Calculated properties

Within DFT (PBEsol), Co₂Ag₃Cu in No. 10 (under 1.5 GPa pressure) is found to have a net magnetic moment μ of 0.56 μB per atom.

Within DFT (PBEsol), FeNiGe2 in Pmc21 (-0.75% biaxial strain in the (001) plane) is found to have a net magnetic moment μ of 0.30 μB per atom.

Within DFT (PBE), Ba2RuSnO6 in P4/mmm (remark: doubtful) is found to have a net magnetic moment μ of 0.20 μB per atom.

Within DFT (PBEsol), Li2NiCl4 in Cmmm is found to have a net magnetic moment μ of 0.29 μB per atom.

Within DFT-LDA, ReWS₂Se₂ in No. 187 is found to have a net magnetic moment μ of 0.00 μB per atom.

Within r2SCAN meta-GGA, CsCrF₄ in No. 189 is found to have a net magnetic moment μ of 0.17 μB per atom.

Within SCAN, TaVS5 in Pm is found to have a net magnetic moment μ of 0.01 μB per atom.

cubic BaFeO₃ ((001) plane strained biaxially by -0.5%) was studied in r2SCAN meta-GGA, where its net magnetic moment μ equals 0.79 μB per atom. Experiment gives unstrained BaFeO3 (cubic perovskite, Pm-3m) a saturation moment per atom of 0.7 μB (powder, in a saturating field, magnetisation).

BiCrO₃ in No. 155 (uniaxial strain ε = -2% along [0001]) was studied in DFT (PBEsol), where its net magnetic moment μ equals 0.60 μB per atom. When unstrained BiCrO3 (C2/c) is measured, the saturation moment per atom is 0.01 μB (in a saturating field, approximate weak net moment of antiferromagnet, below 120 K).

Within DFT (PBE), CoFe in No. 65 is found to have a net magnetic moment μ of 2.17 μB per atom. As measured, CoFe (CuZn type, Pm-3m) has a saturation moment per atom of 2.35 μB (0 K, ordered state).

IrMn in P4/mmm (+3% uniaxial strain along [110]) was studied in DFT (PBE) (remark: doubtful), where its net magnetic moment μ equals 0.59 μB per atom.

Within HSE06 hybrid DFT, Mn2PBr in P3m1 is found to have a net magnetic moment μ of 0.00 μB per atom.

VWO₅ in No. 31 ((001) plane strained biaxially by +2.4%) was studied in r2SCAN meta-GGA, where its net magnetic moment μ equals 0.14 μB per atom.

Within r2SCAN meta-GGA, CuGaO₂ in No. 156 (under 4 GPa pressure) is found to have a net magnetic moment μ of 0.05 μB per atom.

Within DFT (PBEsol), FeSn₂ in No. 69 (uniaxial strain ε = -2% along [001]) is found to have a net magnetic moment μ of 0.00 μB per atom.

CsRb₂EuBi₄ in No. 63 was studied in PBE+U, where its net magnetic moment μ equals 0.92 μB per atom.